Cd4SSeTe2 (Pm, No. 6), (001)-plane biaxial strain: +1.2%
functional: optB88-vdW
V/N: 32.5 Å³/atom

LaZn (Pm-3m)
functional: DFT-PBEsol
V/N: 25.1 Å³/atom
experimental value: volume 26.37 Å³/atom (diffraction)

ThB$_{12}$ (Fm-3m), under 2.5 GPa
functional: r²SCAN+rVV10
V/N: 8.3 Å³/atom

LiPtF$_{6}$ (R-3), under biaxial strain of +0.75% in the (0001) plane
functional: DFT-PBEsol
V/N: 12.4 Å³/atom

anatase HfO$_{2}$
functional: SevenNet-0 (machine-learned potential)
V/N: 14.2 Å³/atom
experimental value: HfO2 (P21/c): volume 11.53 Å³/atom (diffraction)

Ni$_{5}$Zn$_{4}$Ga (P4/m), -2.4% [001] uniaxial strain
functional: PET-OMat-S (machine-learned potential)
V/N: 12.0 Å³/atom

GaAl$_{2}$PAs$_{2}$ (P3m1), under 6 GPa
functional: GFN1-xTB (tight binding)
V/N: 20.5 Å³/atom

SrZrO3 (Cmcm)
functional: PET-OMat-S+D3(BJ) (machine-learned potential)
V/N: 13.9 Å³/atom
experimental value: SrZrO3 (Pnma): volume 13.79 Å³/atom (diffraction)

CaCdC$_{2}$O$_{6}$ (R-3)
functional: MACE-MPA-0 (machine-learned potential)
V/N: 12.4 Å³/atom

tetragonal Nb$_{4}$N$_{3}$, under biaxial strain of +1% in the (100) plane
functional: DFT-PBEsol
V/N: 11.9 Å³/atom

La$_{2}$MnSbO$_{7}$ (Imma)
functional: PBE+U
V/N: 13.8 Å³/atom

ZnNSe3 (C2/m)
functional: DFT (LDA)
V/N: 18.9 Å³/atom

zinc-blende InSb (F-43m), -1.6% [111] uniaxial strain
functional: CHGNet 0.3.0+D3(BJ) (machine-learned potential)
V/N: 35.3 Å³/atom
experimental value: unstrained InSb (F-43m): volume 33.85 Å³/atom (diffraction)

WSe$_{3}$ (P6/mmm)
functional: GFN1-xTB (tight binding)
V/N: 31.9 Å³/atom

VNbCB (R3m)
functional: DFT-PBE
V/N: 10.6 Å³/atom

OsTeSe (Pmn21)
functional: MACE-MPA-0 (machine-learned potential)
V/N: 21.1 Å³/atom

TaVC$_{2}$ (R-3m)
functional: DFT-PBE
V/N: 10.2 Å³/atom

Hf$_{2}$TiN$_{3}$ (C2/m), -3% [001] uniaxial strain
functional: DFT-PBEsol
V/N: 10.6 Å³/atom

CdSCl (P2$_{1}$/m)
functional: PBE+D3(BJ)
V/N: 22.3 Å³/atom

wurtzite CdSe, +1% [0001] uniaxial strain
functional: DFT-PBEsol
V/N: 28.4 Å³/atom
experimental value: unstrained CdSe (P63mc): volume 28.05 Å³/atom (diffraction)

MgZn3B (P6/mmm), at 6 GPa
functional: MACE-MPA-0 (machine-learned potential)
V/N: 13.7 Å³/atom

HfZr (P-6m2)
functional: LAK
V/N: 24.1 Å³/atom

WMo (Cmmm), -3.6% biaxial strain in the (001) plane
functional: EAM (force field)
V/N: 15.2 Å³/atom

HfSn$_{2}$GeO$_{8}$ (Cm)
functional: AM05
V/N: 13.4 Å³/atom